Computed values

r2SCAN run on hexagonal Co₃W₄ in P6/mmm finished: magnetic moment = 0.0 μB/atom
r2SCAN+rVV10 run on tetragonal ThRb₂Br₆ in I4/m finished: density = 4.44 g/cm³, energy above competing phases = -38 meV/atom, cohesive energy = 3.91 eV/atom
r2SCAN+rVV10 run on tetragonal TlSe in I4/mcm finished: density = 8.32 g/cm³, energy above competing phases = -26 meV/atom, cohesive energy = 2.90 eV/atom [measured: density = 8.2 g/cm³ (tetragonal)]
LAK run on LiCaP in Pnma finished: formation energy = -1.1 eV/atom
r2SCAN run on AlB2-type calcium diboride, spin-unpolarized finished: formation energy = -0.2 eV/atom
HSE06 run on monoclinic NaH₂BS₃O₁₂ in C2 finished: calculated band gap = 8.2 eV
AFQMC on cohesion (against r2SCAN+rVV10) run on anti-K2NiF4-type K₄OBr₂ finished: correction by AFQMC to the cohesive energy = -0.07 eV per atom
HSE06 run on spinel cadmium aluminum selenide finished: calculated least direct gap = 2.44 eV [measured: CdAl2Se4 (I-4): band gap = 3.08 eV (13 K, optical energy gap)]
r2SCAN run on rhombohedral CuCoMn₂Sb₂ in R3m finished: largest atomic moment = 3.92 μB, magnetisation = 0.90 T, size of the spin polarisation at Fermi level = 71 %, lead of parallel spins over the best other order = 125 meV per magnetic atom
PBE run on monoclinic magnesium bichromate (MgCr₂O₇) in C2 finished: volume = 33 Å³/atom
r2SCAN+rVV10 run on TlHg4F5 in P4/nmm finished: formation energy = -1.5 eV/atom
r2SCAN run on cubic MoAlAc₂O₆ in Fm3̄m finished: largest atomic moment = 1.54 μB, magnetisation = 0.00 T, lead of parallel spins over the best other order = -46.9 meV per magnetic atom